DFT results

| crystal | space group | system | method | remark | result | experiment |
|---|---|---|---|---|---|---|
| HfSnS4 | Cmmm, no. 65 | - | PBEsol | - | DOS near EF (about ±0.2 eV) 0.078 states/eV per atom | - |
| Hf4Co7Ge6 | Im-3m, no. 229 | ε_biax = +1.5% in the (110) plane, all other strains zero | PBE | doubtful | mean in-plane stress σ∥ (positive = tensile) 5.938 GPa | - |
| L12 LaSn3 | Pm-3m, no. 221 | - | MACE-MPA-0 (machine-learned potential) | - | bulk modulus K 52 GPa | bulk modulus = 51.5 GPa (295 K, from elastic constants of the neutron phonon dispersion) |
| Zr2PtS3Se3 | - | sheet | r²SCAN | - | conduction band minimum below the vacuum level 4.9 eV | - |
| ZrSn3S8 | R-3m, no. 166 | - | PBEsol | - | elastic modulus C33 77.48 GPa; elastic modulus C44 21.38 GPa; orientationally averaged effective hole mass (harmonic average) 0.873 mₑ | - |
| ScNbN2Br2 | P-6m2, no. 187 | lattice fixed to that of ScNbN2I2 | RPBE+SOC | - | DOS near EF (about ±0.2 eV) 0.772 states/eV per atom | - |
| TiRuO4 | P2_1/c, no. 14 | (010) biaxial strain, ε = +3% | PBEsol | - | net magnetization 0.1 μB/atom | - |
| Pd3PtGe2Sn2 | Pm, no. 6 | - | vdW-DF | - | density of states at the Fermi energy 0.240 states/eV per atom | - |
| MgCdSSe | P3m1, no. 156 | ε_[11-20] = +2.4%, uniaxial | PET-OMAD-S (machine-learned potential) | - | E_strain 1.854 meV/atom; longitudinal stress in uniaxial tension (+) or compression (−) 0.984 GPa | - |
| BiSbS3 | C2, no. 5 | - | PBE | - | E_form -0.2 eV per atom | - |
| SrHfZn6Ge3 | P-6, no. 174 | - | PET-OMat-S (machine-learned potential) | without LO-TO splitting | highest-frequency Γ mode without LO–TO splitting 211 cm^-1 | - |
| PtNiGeSi | Pm, no. 6 | - | PBEsol | - | cell parameter a 5.481 Å; cell length b 3.473 Å; cell length c 5.875 Å; ρ 10.53 g/cm^3; mean nearest-neighbor separation 2.355 Å; conventional unit-cell parameter β 90.42 ° | - |
| InGaNAs | R3m, no. 160 | pressurized to 4 GPa | PBE | - | DOS near EF (about ±0.2 eV) 0.099 states/eV per atom | - |
| MgZn3S2Se2 | P3m1, no. 156 | pressurized to 4 GPa | PBE+D3(BJ) | - | volume per atom 21 Å³ per atom | - |
| Zn4S3Se | P3m1, no. 156 | - | PET-OMAD-S (machine-learned potential) | - | E_form -0.8 eV per atom | - |
| Ba3CdF8 | Pm-3m, no. 221 | - | PBE | doubtful | orientationally averaged effective hole mass (harmonic average) 3.334 mₑ | - |